Relaxed structures from a DFT study of Ni on Ta's site in LiTaO3 (R3c)

They can include metastable forms and reference structures, such as a clean host or a free molecule. Learned potentials proposed many of the starting structures, and made any amorphous part.

A periodic cell (Li16NiO48Ta15, charge +2, atomic moments summing to 2.7 μB), relaxed in r2SCAN with forces of up to 0.24 eV/Å left:
80
Lattice="5.1374 -8.8982 0 -5.1374 -8.8982 0 -5.1374 -2.9661 -9.201" pbc="T T T"
Li -2.566 -16.296 -9.156
Li -5.122 -11.921 -9.151
Li -2.566 -7.386 -9.142
Ta -5.147 -14.842 -8.494
Ta -7.73 -10.386 -8.478
Ta -2.576 -10.404 -8.485
Ta -5.108 -5.866 -8.47
O -4.335 -19.368 -7.639
O -1.596 -11.761 -7.583
O -4.445 -4.331 -7.618
O -4.101 -16.094 -7.495
O -6.784 -15.076 -7.522
O -1.609 -14.988 -7.498
O -4.564 -13.281 -7.525
O -4.234 -10.613 -7.513
O -1.918 -8.901 -7.476
O -7.07 -8.843 -7.51
O -4.124 -7.235 -7.505
O -6.805 -11.689 -7.416
Li -7.715 -13.413 -6.998
Li -2.659 -13.355 -6.984
Li -5.109 -17.7 -6.899
Li -5.136 -8.9 -6.861
Ni -0.042 -11.646 -6.583
Ta -2.504 -16.305 -6.201
Ta -5.157 -11.857 -6.186
Ta -2.598 -7.445 -6.2
O -0.728 -10.294 -5.306
O -3.562 -17.571 -5.211
O -3.061 -14.687 -5.23
O -6.207 -13.161 -5.187
O -0.138 -12.851 -5.158
O -3.472 -12.117 -5.228
O -5.777 -10.331 -5.21
O -3.57 -8.749 -5.204
O -0.91 -7.654 -5.24
O -6.024 -7.625 -5.212
O -3.182 -5.879 -5.197
O 1.049 -12.273 -5.079
Li -5.109 -14.871 -4.691
Li -2.596 -10.416 -4.588
Li -2.499 -19.093 -4.449
Li -5.057 -6.07 -4.439
Ta -5.124 -8.919 -3.863
Ta 0.02 -8.81 -3.851
Ta -2.749 -13.348 -3.782
Ta -2.486 -4.613 -3.772
O -1.543 -14.6 -2.969
O -1.893 -11.807 -3.003
O 0.986 -10.243 -3.003
O -1.998 -2.93 -2.999
O -1.66 -18.019 -2.939
O 0.966 -13.601 -2.868
O -4.317 -13.518 -2.859
O -4.13 -10.241 -2.909
O -1.623 -9.094 -2.92
O -4.506 -7.377 -2.906
O 0.683 -7.315 -2.905
O -1.556 -5.887 -2.834
Li -2.512 -16.31 -2.304
Li 0.006 -11.886 -2.283
Li -2.62 -7.5 -2.227
Li -0.067 -2.917 -2.208
Ta -0.006 -14.836 -1.556
Ta -2.548 -10.389 -1.597
Ta 2.539 -10.395 -1.594
Ta -0.006 -5.97 -1.445
O -1.048 -16.16 -0.66
O -0.939 -1.732 -0.679
O -0.658 -13.311 -0.602
O -3.557 -11.713 -0.64
O 1.552 -11.712 -0.632
O -0.917 -10.602 -0.628
O 1.9 -8.867 -0.635
O -3.174 -8.848 -0.639
O -3.491 -6.14 -0.605
O 1.664 -6.105 -0.581
O -0.661 -4.42 -0.592
O -0.976 -7.301 -0.525
Li -5.142 -8.915 -0.032

A periodic cell (Li16NiO48Ta15, charge -5), relaxed in r2SCAN with forces of up to 0.40 eV/Å left:
80
Lattice="5.1374 -8.8982 0 -5.1374 -8.8982 0 -5.1374 -2.9661 -9.201" pbc="T T T"
Li -5.153 -11.8 -9.197
Li -2.611 -7.467 -9.192
Li 0.004 -11.856 -8.834
Ta -5.128 -14.844 -8.505
Ta -7.734 -10.373 -8.478
Ta -2.54 -10.413 -8.486
Ta -5.112 -5.901 -8.475
O -4.195 -19.42 -7.576
O -1.605 -11.727 -7.586
O -4.432 -4.444 -7.577
O -4.155 -16.181 -7.513
O -6.785 -14.998 -7.497
O -1.658 -15.044 -7.517
O -4.479 -13.323 -7.489
O -6.69 -11.705 -7.517
O -4.238 -10.572 -7.52
O -7.027 -8.838 -7.528
O -1.941 -8.842 -7.503
O -4.137 -7.283 -7.522
Li -5.125 -8.895 -6.912
Li -2.358 -13.294 -6.804
Li -0.065 -9.096 -6.795
Li -2.703 -4.293 -6.787
Ta -2.588 -16.302 -6.205
Ta -5.116 -11.887 -6.216
Ni -0.003 -11.853 -6.181
Ta -2.534 -7.385 -6.208
O -3.539 -17.655 -5.214
O -3.257 -14.814 -5.222
O -1.072 -13.295 -5.206
O -6.105 -13.187 -5.205
O -3.489 -12.031 -5.198
O -5.787 -10.34 -5.213
O -0.705 -10.24 -5.18
O -3.563 -8.717 -5.193
O -6.066 -7.617 -5.217
O -0.912 -7.579 -5.223
O -3.25 -5.905 -5.2
O -3.39 -3.183 -5.189
Li -0.008 -14.777 -4.635
Li -2.521 -10.377 -4.629
Li -2.603 -1.518 -4.64
Li -0.004 -5.922 -4.466
Ta -2.464 -13.33 -3.961
Ta -0.028 -8.997 -3.96
Ta -2.628 -4.369 -3.961
Ta -5.129 -8.91 -3.919
O -4.219 -13.57 -2.958
O -1.564 -5.785 -2.96
O -1.648 -17.985 -2.907
O -1.577 -14.693 -2.877
O 0.891 -13.542 -2.897
O -1.907 -11.806 -2.893
O 1.014 -10.259 -2.906
O -4.147 -10.231 -2.914
O -1.659 -9.084 -2.872
O -4.501 -7.392 -2.89
O 0.645 -7.386 -2.947
O -1.9 -2.936 -2.853
Li 0.008 -11.862 -2.307
Li -2.51 -7.358 -2.242
Li 2.497 -7.386 -2.235
Li 0.025 -3.037 -2.241
Ta 0 -5.93 -1.676
Ta 0.004 -14.839 -1.608
Ta -2.563 -10.365 -1.6
Ta 2.598 -10.37 -1.608
O -1.014 -7.256 -0.666
O 1.65 -6.162 -0.665
O -3.464 -6.101 -0.656
O -0.629 -4.4 -0.656
O -0.986 -16.15 -0.589
O -0.663 -13.307 -0.594
O -3.548 -11.727 -0.637
O 1.575 -11.696 -0.587
O -0.915 -10.579 -0.603
O -3.228 -8.862 -0.604
O 1.886 -8.866 -0.626
O -0.915 -1.675 -0.606
Li -2.498 -4.447 -0.004

A periodic cell (Li16NiO48Ta15, charge -5, atomic moments summing to 1.9 μB), relaxed in r2SCAN with forces of up to 0.29 eV/Å left:
80
Lattice="5.1374 -8.8982 0 -5.1374 -8.8982 0 -5.1374 -2.9661 -9.201" pbc="T T T"
Li -5.141 -11.808 -9.192
Li -2.593 -7.462 -9.189
Li 0.01 -11.852 -8.849
Ta -5.126 -14.853 -8.522
Ta -7.729 -10.366 -8.483
Ta -2.538 -10.429 -8.501
Ta -5.117 -5.91 -8.484
O -4.192 -19.437 -7.56
O -1.582 -11.715 -7.55
O -4.434 -4.44 -7.577
O -4.144 -16.182 -7.516
O -6.797 -15.005 -7.512
O -1.649 -15.037 -7.522
O -4.501 -13.33 -7.476
O -6.701 -11.705 -7.524
O -4.24 -10.573 -7.526
O -7.024 -8.85 -7.513
O -1.959 -8.859 -7.494
O -4.145 -7.28 -7.528
Li -5.114 -8.898 -6.91
Li -2.374 -13.296 -6.801
Li -0.068 -9.087 -6.808
Li -2.686 -4.314 -6.8
Ta -2.584 -16.301 -6.205
Ta -5.104 -11.877 -6.228
Ni 0.002 -11.862 -6.212
Ta -2.527 -7.388 -6.223
O -3.549 -17.654 -5.21
O -3.256 -14.816 -5.2
O -1.066 -13.274 -5.204
O -6.106 -13.173 -5.183
O -3.484 -12.038 -5.204
O -5.797 -10.34 -5.215
O -0.7 -10.244 -5.182
O -3.56 -8.713 -5.189
O -6.064 -7.603 -5.219
O -0.907 -7.574 -5.216
O -3.244 -5.899 -5.21
O -3.43 -3.184 -5.185
Li 0.004 -14.772 -4.625
Li -2.526 -10.375 -4.63
Li 2.536 -10.414 -4.634
Li -0.008 -5.908 -4.472
Ta -2.477 -13.339 -3.953
Ta -0.032 -8.981 -3.955
Ta -2.614 -4.388 -3.977
Ta -5.126 -8.916 -3.935
O -4.219 -13.56 -2.95
O -1.656 -17.983 -2.911
O -1.583 -14.691 -2.883
O 0.899 -13.544 -2.903
O -1.904 -11.824 -2.89
O -4.139 -10.24 -2.919
O 0.998 -10.24 -2.908
O -1.655 -9.081 -2.88
O -4.516 -7.403 -2.875
O 0.643 -7.38 -2.937
O -1.567 -5.782 -2.948
O -1.924 -2.939 -2.856
Li 0.021 -11.867 -2.307
Li -2.519 -7.363 -2.238
Li 2.51 -7.388 -2.231
Li 0.009 -3.033 -2.248
Ta 0.002 -5.934 -1.668
Ta 0.025 -14.84 -1.623
Ta -2.571 -10.368 -1.604
Ta 2.609 -10.367 -1.624
O -1.007 -7.258 -0.653
O 1.643 -6.144 -0.654
O -0.638 -4.404 -0.656
O -0.987 -16.132 -0.568
O -0.659 -13.307 -0.6
O -3.558 -11.735 -0.642
O 1.579 -11.685 -0.584
O -0.922 -10.572 -0.613
O -3.221 -8.871 -0.593
O 1.894 -8.854 -0.621
O -3.456 -6.114 -0.64
O -0.909 -1.679 -0.607
Li -2.509 -4.44 -0.008

A periodic cell (Li16NiO48Ta15, charge +3), relaxed in r2SCAN with forces of up to 0.32 eV/Å left:
80
Lattice="5.1374 -8.8982 0 -5.1374 -8.8982 0 -5.1374 -2.9661 -9.201" pbc="T T T"
Li -2.615 -16.328 -9.106
Li -5.111 -11.924 -9.135
Li -2.593 -7.402 -9.099
Ta -5.171 -14.853 -8.51
Ta -7.711 -10.417 -8.486
Ta -2.562 -10.405 -8.459
Ta -5.163 -5.901 -8.455
O -4.386 -19.417 -7.687
O -4.596 -13.324 -7.457
O -1.532 -11.799 -7.528
O -4.219 -10.646 -7.473
O -7.118 -8.857 -7.485
O -4.13 -7.221 -7.47
O -4.475 -4.309 -7.526
O -4.139 -16.083 -7.428
O -6.752 -15.095 -7.433
O -1.623 -14.994 -7.427
O -6.822 -11.698 -7.397
O -1.927 -8.92 -7.442
Li -2.686 -13.377 -6.964
Li -5.128 -17.701 -6.916
Li -2.568 -4.533 -6.883
Li -5.153 -8.909 -6.845
Ni 0.037 -11.771 -6.661
Ta -2.529 -16.339 -6.157
Ta -5.172 -11.844 -6.155
Ta -2.625 -7.474 -6.153
Li -5.156 -14.866 -5.571
O -3.6 -17.605 -5.165
O -3.142 -14.72 -5.207
O -6.228 -13.182 -5.192
O -3.501 -12.134 -5.179
O 1.31 -11.898 -5.211
O -0.582 -10.68 -5.194
O -5.82 -10.342 -5.18
O -3.597 -8.786 -5.181
O -0.927 -7.737 -5.21
O -6.048 -7.637 -5.177
O -3.203 -5.895 -5.177
O -0.037 -11.914 -4.638
Li -2.634 -10.442 -4.485
Li 2.554 -10.311 -4.463
Li -5.041 -6.107 -4.401
Ta -5.163 -8.939 -3.834
Ta 0.063 -8.742 -3.772
Ta -2.483 -4.616 -3.771
Ta -2.85 -13.395 -3.735
O -1.579 -14.611 -2.97
O -1.669 -18.041 -2.884
O 0.913 -13.601 -2.933
O -1.985 -11.862 -2.938
O -4.144 -10.245 -2.881
O 0.989 -10.187 -2.889
O -1.62 -9.16 -2.947
O -4.534 -7.386 -2.889
O -2.002 -2.959 -2.933
O 0.707 -7.333 -2.765
O -4.368 -13.489 -2.736
O -1.618 -5.877 -2.744
Li -0.026 -11.882 -2.326
Li -2.643 -7.541 -2.265
Li -2.48 -16.32 -2.241
Li -0.102 -2.877 -2.195
Ta -0.026 -14.821 -1.568
Ta -2.565 -10.421 -1.577
Ta 2.518 -10.416 -1.563
Ta -0.03 -5.947 -1.417
O -1.09 -16.145 -0.669
O -3.176 -8.844 -0.654
O -0.695 -13.313 -0.594
O 1.548 -11.749 -0.589
O -0.921 -10.6 -0.607
O -3.545 -6.143 -0.554
O -0.935 -1.745 -0.633
O -3.571 -11.688 -0.546
O 1.922 -8.904 -0.535
O -0.988 -7.314 -0.494
O 1.619 -6.122 -0.49
O -0.692 -4.428 -0.477
Li -5.148 -8.896 -0.158

A periodic cell (Li16NiO48Ta15, charge +3, atomic moments summing to 1.9 μB), relaxed in r2SCAN with forces of up to 0.37 eV/Å left:
80
Lattice="5.1374 -8.8982 0 -5.1374 -8.8982 0 -5.1374 -2.9661 -9.201" pbc="T T T"
Li -2.622 -16.353 -9.11
Li -5.121 -11.921 -9.114
Li -2.574 -7.415 -9.1
Ta -5.159 -14.866 -8.501
Ta -7.723 -10.4 -8.466
Ta -2.55 -10.409 -8.463
Ta -5.182 -5.999 -8.496
O -4.346 -19.332 -7.626
O -1.497 -11.824 -7.6
O -4.202 -10.662 -7.475
O -7.109 -8.846 -7.479
O -4.137 -7.277 -7.473
O -4.441 -4.45 -7.461
O -4.143 -16.096 -7.407
O -6.75 -15.121 -7.431
O -1.621 -14.999 -7.427
O -4.594 -13.34 -7.441
O -6.805 -11.689 -7.4
O -1.927 -8.931 -7.439
Li -2.671 -13.379 -6.981
Li -2.521 -4.561 -6.905
Ni 0.09 -11.832 -6.761
Li -5.157 -8.931 -6.839
Li -0.015 -8.824 -6.834
Ta -5.163 -11.846 -6.157
Ta -2.631 -7.485 -6.154
Ta -2.532 -16.333 -6.138
Li -5.152 -14.87 -5.558
O 1.282 -11.802 -5.266
O -3.131 -14.707 -5.2
O -6.233 -13.181 -5.2
O -3.489 -12.126 -5.176
O -5.809 -10.342 -5.179
O -3.588 -8.797 -5.168
O -0.941 -7.742 -5.189
O -6.04 -7.636 -5.17
O -3.205 -5.892 -5.191
O -3.583 -17.577 -5.122
O -0.64 -10.453 -5.103
O -0.094 -11.759 -4.8
Li -2.626 -10.44 -4.479
Li 2.565 -10.289 -4.469
Li -5.043 -6.098 -4.41
Ta -5.155 -8.937 -3.834
Ta 0.03 -8.768 -3.754
Ta -2.488 -4.619 -3.776
Ta -2.848 -13.38 -3.724
O -1.576 -14.599 -2.969
O 0.895 -13.586 -2.967
O -1.657 -18.051 -2.87
O -1.987 -11.841 -2.923
O -4.144 -10.234 -2.858
O 0.976 -10.203 -2.874
O -4.531 -7.381 -2.889
O -2.009 -2.958 -2.948
O -1.63 -9.104 -2.85
O 0.717 -7.336 -2.766
O -1.618 -5.875 -2.762
O -4.365 -13.485 -2.728
Li -0.041 -11.892 -2.354
Li -2.476 -16.324 -2.257
Li -2.652 -7.498 -2.203
Li -0.108 -2.872 -2.233
Ta -0.01 -14.812 -1.576
Ta 2.511 -10.428 -1.56
Ta -2.569 -10.407 -1.546
Ta -0.016 -5.996 -1.44
O -1.083 -16.134 -0.679
O -0.683 -13.311 -0.598
O 1.553 -11.763 -0.578
O -0.933 -10.601 -0.572
O -3.228 -8.866 -0.581
O -3.515 -6.144 -0.602
O -0.935 -1.776 -0.635
O -3.571 -11.706 -0.534
O 1.927 -8.914 -0.54
O -1.002 -7.322 -0.507
O 1.623 -6.132 -0.489
O -0.71 -4.467 -0.493
Li -5.214 -8.91 -0.314

A periodic cell (Li16NiO48Ta15, charge +1), relaxed in r2SCAN with forces of up to 0.38 eV/Å left:
80
Lattice="5.1374 -8.8982 0 -5.1374 -8.8982 0 -5.1374 -2.9661 -9.201" pbc="T T T"
Li -2.668 -16.344 -9.152
Li -5.111 -11.897 -9.136
Li -2.571 -7.418 -9.141
Ta -5.256 -6.128 -8.63
Ta -5.153 -14.828 -8.46
Ta -2.54 -10.35 -8.472
Ta -7.707 -10.389 -8.441
O -1.704 -15.061 -7.561
O -1.929 -8.784 -7.564
O -4.185 -19.435 -7.457
O -4.154 -16.146 -7.489
O -6.79 -14.99 -7.489
O -4.468 -13.287 -7.528
O -6.677 -11.701 -7.49
O -1.416 -11.572 -7.503
O -4.179 -10.585 -7.494
O -7.052 -8.849 -7.51
O -4.157 -7.219 -7.498
O -4.73 -4.524 -7.035
Li -2.458 -13.281 -6.924
Li -0.035 -8.905 -6.863
Li -5.126 -8.908 -6.824
Li -2.526 -4.408 -6.724
Ni 0.114 -11.708 -6.317
Ta -2.559 -16.302 -6.174
Ta -5.092 -11.868 -6.191
Ta -2.581 -7.408 -6.176
O -0.473 -13.412 -5.882
O -3.551 -17.603 -5.188
O -3.137 -14.729 -5.199
O -6.12 -13.161 -5.21
O -3.385 -12.112 -5.248
O -0.58 -10.391 -5.215
O -5.731 -10.344 -5.21
O -3.563 -8.739 -5.218
O -0.927 -7.663 -5.228
O -6.049 -7.629 -5.222
O -3.162 -5.884 -5.186
O -3.485 -3.104 -5.24
Li -7.695 -10.354 -4.614
Li -2.521 -10.423 -4.626
Li -0.1 -5.988 -4.63
Li -5.052 -6.011 -4.519
Ta -0.018 -9 -3.954
Ta -5.137 -8.905 -3.872
Ta -2.621 -4.355 -3.92
Ta -2.742 -13.338 -3.785
O -1.538 -14.598 -3.005
O 0.634 -7.36 -2.95
O -1.629 -17.995 -2.893
O 0.909 -13.519 -2.919
O -1.938 -11.832 -2.924
O -4.135 -10.221 -2.897
O 1.014 -10.193 -2.865
O -1.653 -9.124 -2.92
O -4.498 -7.341 -2.94
O -1.583 -5.724 -2.915
O -1.911 -2.882 -2.91
O -4.291 -13.475 -2.826
Li -2.535 -16.306 -2.285
Li -5.195 -11.777 -2.312
Li -0.021 -11.843 -2.253
Li -2.609 -7.393 -2.329
Ta 0.004 -14.796 -1.596
Ta -2.571 -10.355 -1.565
Ta 2.553 -10.379 -1.562
Ta -0.051 -6.091 -1.637
O -1.058 -16.109 -0.695
O -0.646 -13.284 -0.613
O 1.563 -11.705 -0.608
O -0.929 -10.586 -0.613
O -3.25 -8.872 -0.563
O 1.956 -8.859 -0.558
O -1.033 -7.329 -0.62
O -3.519 -6.165 -0.596
O 1.588 -6.138 -0.616
O -0.725 -4.475 -0.603
O -0.909 -1.681 -0.564
O -3.602 -11.656 -0.531
Li 5.06 -8.803 -0.022

A periodic cell (Li16NiO48Ta15, atomic moments summing to 0.8 μB), relaxed in r2SCAN with forces of up to 0.20 eV/Å left:
80
Lattice="5.1374 -8.8982 0 -5.1374 -8.8982 0 -5.1374 -2.9661 -9.201" pbc="T T T"
Li -5.112 -11.847 -9.165
Li -7.678 -7.385 -9.179
Li -2.577 -7.412 -9.163
Li -0.001 -11.848 -9.044
Ta -5.143 -14.817 -8.475
Ta -7.733 -10.379 -8.457
Ta -2.525 -10.379 -8.458
Ta -5.112 -5.872 -8.462
O -4.211 -19.512 -7.453
O -4.128 -16.114 -7.487
O -6.778 -14.996 -7.508
O -1.629 -14.994 -7.523
O -4.489 -13.272 -7.523
O -6.688 -11.672 -7.508
O -4.191 -10.572 -7.508
O -7.056 -8.823 -7.518
O -1.914 -8.814 -7.538
O -4.122 -7.221 -7.511
O -4.523 -4.336 -7.462
O -1.5 -11.656 -7.449
Li -2.555 -13.296 -6.929
Li -5.111 -8.876 -6.87
Li -0.015 -8.947 -6.825
Li -2.633 -4.355 -6.828
Ni 0.058 -11.806 -6.296
Ta -2.531 -16.295 -6.198
Ta -5.125 -11.846 -6.186
Ta -2.562 -7.397 -6.184
O -3.086 -14.681 -5.253
O -0.555 -10.345 -5.258
O -3.516 -3.147 -5.264
O -3.524 -17.565 -5.187
O -6.133 -13.149 -5.211
O -0.798 -13.026 -5.211
O -3.461 -12.05 -5.221
O -5.763 -10.311 -5.221
O -3.55 -8.729 -5.219
O -6.026 -7.599 -5.225
O -0.911 -7.628 -5.233
O -3.193 -5.883 -5.203
Li -2.491 -10.389 -4.685
Li -2.594 -19.269 -4.632
Li -5.086 -5.924 -4.596
Li -0.014 -5.935 -4.544
Ta -5.129 -8.887 -3.875
Ta 0.004 -8.942 -3.929
Ta -2.617 -4.383 -3.932
Ta -2.629 -13.301 -3.846
O -1.63 -17.962 -2.905
O -1.556 -14.619 -2.948
O -4.223 -13.514 -2.901
O 0.911 -13.525 -2.916
O -1.893 -11.799 -2.922
O -4.135 -10.209 -2.902
O 1.017 -10.182 -2.885
O -1.647 -9.094 -2.942
O -4.479 -7.346 -2.914
O 0.613 -7.34 -2.941
O -1.581 -5.698 -2.906
O -1.93 -2.869 -2.944
Li 0.016 -11.828 -2.263
Li -2.554 -7.384 -2.317
Li 2.541 -7.387 -2.28
Li -0.027 -2.937 -2.237
Ta 0.001 -14.811 -1.585
Ta 2.585 -10.366 -1.58
Ta -2.555 -10.345 -1.592
Ta -0.03 -5.947 -1.565
O -1.001 -16.127 -0.624
O -0.639 -13.277 -0.615
O -3.546 -11.658 -0.588
O 1.58 -11.683 -0.613
O -0.912 -10.559 -0.62
O -3.202 -8.826 -0.61
O 1.96 -8.844 -0.578
O -1.023 -7.245 -0.596
O -3.516 -6.119 -0.572
O 1.633 -6.145 -0.615
O -0.612 -4.371 -0.608
O -0.902 -1.665 -0.614

A periodic cell (Li16NiO48Ta15, atomic moments summing to 2.7 μB), relaxed in r2SCAN with forces of up to 0.16 eV/Å left:
80
Lattice="5.1374 -8.8982 0 -5.1374 -8.8982 0 -5.1374 -2.9661 -9.201" pbc="T T T"
Li -5.124 -11.855 -9.16
Li -7.668 -7.388 -9.181
Li -2.569 -7.411 -9.169
Li -0.024 -11.879 -9.016
Ta -5.135 -14.823 -8.486
Ta -7.758 -10.378 -8.453
Ta -5.109 -5.875 -8.466
Ta -2.533 -10.394 -8.45
O -4.129 -16.115 -7.494
O -6.779 -15.015 -7.526
O -1.632 -14.994 -7.532
O -4.515 -13.263 -7.529
O -6.745 -11.679 -7.465
O -1.573 -11.692 -7.521
O -4.223 -10.567 -7.522
O -7.067 -8.827 -7.513
O -1.923 -8.821 -7.521
O -4.127 -7.228 -7.506
O -4.483 -4.359 -7.52
O -4.24 -19.503 -7.448
Li -2.595 -13.307 -6.98
Li -5.125 -8.877 -6.88
Li -2.616 -4.457 -6.898
Li -0.019 -8.944 -6.813
Ni 0.053 -11.814 -6.271
Ta -2.525 -16.287 -6.2
Ta -5.131 -11.829 -6.194
Ta -2.561 -7.4 -6.191
O -3.08 -14.672 -5.261
O -3.529 -17.538 -5.177
O -6.15 -13.143 -5.203
O -0.767 -13.01 -5.216
O -3.474 -12.043 -5.229
O -5.76 -10.294 -5.221
O -0.588 -10.278 -5.237
O -3.547 -8.712 -5.208
O -6.023 -7.588 -5.222
O -0.913 -7.588 -5.224
O -3.183 -5.831 -5.238
O -3.477 -3.033 -5.203
Li -2.489 -10.389 -4.652
Li -2.54 -19.184 -4.567
Li -5.076 -5.916 -4.59
Li 0.007 -5.948 -4.542
Ta -2.622 -13.294 -3.862
Ta -5.116 -8.877 -3.876
Ta -0.016 -8.938 -3.936
Ta -2.532 -4.471 -3.85
O -1.628 -17.974 -2.92
O -1.551 -14.611 -2.948
O -4.217 -13.513 -2.919
O 0.919 -13.504 -2.949
O -1.901 -11.781 -2.93
O -4.135 -10.198 -2.901
O 1.027 -10.203 -2.925
O -1.645 -9.076 -2.912
O -4.47 -7.323 -2.93
O 0.62 -7.326 -2.927
O -1.576 -5.769 -2.886
O -1.913 -2.908 -2.917
Li 0.011 -11.832 -2.273
Li -2.564 -7.416 -2.26
Li 2.539 -7.398 -2.279
Li -0.01 -2.949 -2.207
Ta -0.011 -14.819 -1.593
Ta 2.579 -10.363 -1.585
Ta -2.556 -10.349 -1.589
Ta 0.014 -5.974 -1.532
O -0.998 -16.126 -0.627
O -0.633 -13.273 -0.629
O -3.551 -11.678 -0.613
O 1.575 -11.68 -0.616
O -0.915 -10.56 -0.617
O -3.209 -8.826 -0.602
O 1.938 -8.83 -0.619
O -1.009 -7.252 -0.562
O -3.514 -6.121 -0.583
O 1.67 -6.121 -0.626
O -0.615 -4.397 -0.619
O -0.91 -1.683 -0.632

A periodic cell (Li16NiO48Ta15, charge -3, atomic moments summing to 2 μB), relaxed in r2SCAN with forces of up to 0.36 eV/Å left:
80
Lattice="5.1374 -8.8982 0 -5.1374 -8.8982 0 -5.1374 -2.9661 -9.201" pbc="T T T"
Li -5.149 -11.805 -9.166
Li -2.612 -7.45 -9.162
Li -7.647 -7.428 -9.159
Li -0.002 -11.856 -8.962
Ta -5.139 -14.828 -8.49
Ta -7.749 -10.385 -8.47
Ta -2.545 -10.41 -8.466
Ta -5.12 -5.889 -8.469
O -4.201 -19.45 -7.54
O -4.149 -16.152 -7.487
O -6.78 -15.019 -7.486
O -1.637 -15.03 -7.495
O -4.48 -13.306 -7.493
O -6.711 -11.694 -7.496
O -1.6 -11.705 -7.541
O -4.229 -10.584 -7.516
O -1.921 -8.856 -7.501
O -7.053 -8.834 -7.52
O -4.127 -7.267 -7.517
O -4.468 -4.429 -7.537
Li -5.138 -8.893 -6.883
Li -2.435 -13.294 -6.805
Li -0.021 -9.026 -6.806
Li -2.675 -4.356 -6.798
Ni 0.002 -11.857 -6.267
Ta -2.574 -16.31 -6.188
Ta -5.138 -11.872 -6.187
Ta -2.566 -7.408 -6.185
O -3.551 -17.628 -5.205
O -3.23 -14.789 -5.212
O -6.126 -13.195 -5.211
O -3.509 -12.051 -5.202
O -5.784 -10.332 -5.213
O -3.566 -8.741 -5.209
O -6.061 -7.611 -5.204
O -0.925 -7.605 -5.206
O -3.219 -5.903 -5.207
O -1.024 -13.185 -5.104
O -0.635 -10.32 -5.097
O -3.481 -3.186 -5.099
Li -2.531 -10.404 -4.681
Li 0.005 -14.78 -4.642
Li 2.534 -10.393 -4.632
Li 0.001 -5.928 -4.482
Ta -2.508 -13.349 -3.92
Ta -5.139 -8.896 -3.859
Ta -0.033 -8.947 -3.92
Ta -2.597 -4.388 -3.915
Li 0.001 -11.856 -3.681
O -1.641 -18 -2.897
O -1.594 -14.684 -2.858
O 0.905 -13.562 -2.913
O -4.222 -13.548 -2.926
O -1.929 -11.795 -2.913
O -4.141 -10.21 -2.892
O 1.025 -10.229 -2.913
O -4.494 -7.371 -2.9
O 0.653 -7.368 -2.929
O -1.566 -5.777 -2.931
O -1.888 -2.932 -2.858
O -1.642 -9.066 -2.849
Li -2.548 -7.371 -2.227
Li 2.526 -7.41 -2.229
Li 0.026 -2.996 -2.224
Ta -0.015 -14.793 -1.573
Ta -2.527 -10.386 -1.58
Ta 2.541 -10.413 -1.573
Ta -0.001 -5.929 -1.618
O -0.994 -16.152 -0.607
O -3.561 -11.712 -0.624
O -3.217 -8.855 -0.605
O 1.909 -8.855 -0.627
O -1.01 -7.245 -0.627
O -3.49 -6.115 -0.623
O 1.641 -6.146 -0.625
O -0.637 -4.403 -0.626
O -0.929 -1.68 -0.599
O -0.672 -13.331 -0.536
O 1.607 -11.709 -0.535
O -0.941 -10.546 -0.53
